First-principles data

hafnium titanium carbide HfTiC (space group No. 160), (112̄0) facet, 7.9 Å thick film | DFT-LDA | computed bandgap energy 0.0 eV
γ-lithium aluminate | PBE0@PBE | computed bandgap energy 7.2 eV
Sn4Se5S3 (space group P1) | GGA-PBE | computed bandgap energy 1.3 eV
NbGe2 (space group P6222) | PW91 | computed bandgap energy 0.0 eV [measured: band gap 0 eV (CrSi2 type, metallic, no gap)]
gold bismuth telluride AuBiTe₄ (space group No. 10), (100) facet, 11.7 Å thick film | GGA-PBE | computed bandgap energy 0.0 eV
CaMg₂AsN (space group No. 12) | HSE06+D4 | computed bandgap energy 1.2 eV
Zr₃CN₂ (space group No. 69) | GGA-PBEsol | computed bandgap energy 0.0 eV
Nb-Cu compound NbCu (space group No. 194), (112̄0) facet, 6.0 Å thick film | GGA-PBE | computed bandgap energy 0.0 eV
theta-alumina(100) surface (space group No. 12), 11.5 Å thick film | GGA-PBEsol | computed bandgap energy 4.4 eV [measured: bulk Al2O3 (θ, C2/m): band gap 7.4 eV]
zinc telluride(110) surface, 10.9 Å thick film | GLLB-SC | computed bandgap energy 2.6 eV [measured: bulk ZnTe (F-43m): band gap 2.26 eV]
rocksalt niobium carbide(110) surface, 14.3 Å thick film | GGA-PBE | computed bandgap energy 0.0 eV [measured: bulk NbC (Fm-3m): band gap 0 eV (a metal, no gap)]
Hg3O2Cl2 (space group P21/c), (001) surface, 6.4 Å film | GGA-PBE (remark: doubtful: the cells may differ in a second way, such as a distortion that only some of them made, so their differences needn't come from the stated change) | computed bandgap energy 2.2 eV
ordered SnS₁.₅Se₀.₅ (space group No. 12), freestanding sheet, layer number N = 1 | HSE06@PBE | computed bandgap energy 1.9 eV
lithium disulfide (space group No. 194) | GW (G₀W₀@PBE) | computed bandgap energy 2.5 eV
CdZnSeTe (space group P3m1), (11-20) surface, 4.4 Å film | HSE06@PBE | computed bandgap energy 3.1 eV
chromium thiophosphate (space group No. 12) | rev-vdW-DF2 | computed bandgap energy 0.5 eV [measured: optical gap 1.4 eV (optical absorption edge)]
As₂Se₂S, freestanding sheet | r²SCAN | computed bandgap energy 2.2 eV
W-Mo compound WMo₅ (space group No. 10), (100) facet, 10.8 Å thick film | DFT-LDA | computed bandgap energy 0.0 eV
MgZnSiO₄ (space group No. 24) | HSE | computed bandgap energy 5.4 eV
tantalum vanadium oxide TaVO₅ (space group No. 31), (100) facet, 5.6 Å thick film | HSEsol | computed bandgap energy 3.0 eV
ordered Zn₀.₅Hg₀.₅Te (space group No. 115) | GGA-PBEsol (remark: doubtful: the gap is so narrow that the bands may be crossed or inverted) | computed bandgap energy 0.1 eV
calcium zinc germanide CaZn₂Ge₂ (space group No. 129), (100) facet, 4.2 Å thick film | GGA-PBEsol | computed bandgap energy 0.0 eV
ordered Hf₀.₅Ti₀.₅Si(112̄0) surface (space group No. 166), 7.6 Å thick film | r²SCAN | computed bandgap energy 0.0 eV
NbSe2 (space group R-3m), sheet, 1 layer | DFT-LDA | computed bandgap energy 0.0 eV [measured: bulk NbSe2 (P63/mmc): band gap 0 eV (a metal, no gap)]
ordered Hf₀.₅Ti₀.₅O₂ (space group No. 4) | HSE03 | computed bandgap energy 3.8 eV [measured: Hf0.5Ti0.5O2 (orthorhombic, Pbcn): optical gap 3.42 eV (film, as deposited, indirect allowed transition, XPS Hf:Ti 0.48:0.52, optical absorption)]
Mo3Se5S, sheet | GGA-PBEsol | computed bandgap energy 1.5 eV
tungsten ruthenium oxide WRuO₄, (010) thin film, ~14 Å thick ({110} of the parent tetragonal lattice), outermost O replaced by S | GGA-PBE | computed bandgap energy 0.0 eV
Na2TeO3 (space group P-3) | HSE06@PBE | computed bandgap energy 4.4 eV
InAlN2 (space group P3m1), (11-20) surface, 5.0 Å film | HSE06@PBE | computed bandgap energy 1.8 eV [measured: Al0.5In0.5N (alloy, wurtzite, P63mc): optical gap 2.56 eV (film, sputtered on sapphire, degenerate n-type 10^20-10^21 cm-3, Burstein-Moss shifted)]
carbon(111) surface (space group No. 227), hydrogen-terminated film, 10.3 Å thick | PBE+D4 (remark: doubtful) | computed bandgap energy 4.9 eV [measured: bulk C (diamond, Fd-3m): band gap 5.5 eV (bulk)]
monoclinic gallium oxide(100) surface, 12.1 Å thick film | PBE0@PBE | computed bandgap energy 4.4 eV [measured: bulk Ga2O3 (β, C2/m): optical gap 4.7 eV (single crystal, (100) face, UV transmission)]
SiGe2N4 (space group P21/m), (010) surface, 7.6 Å film | PBE0@PBE | computed bandgap energy 3.0 eV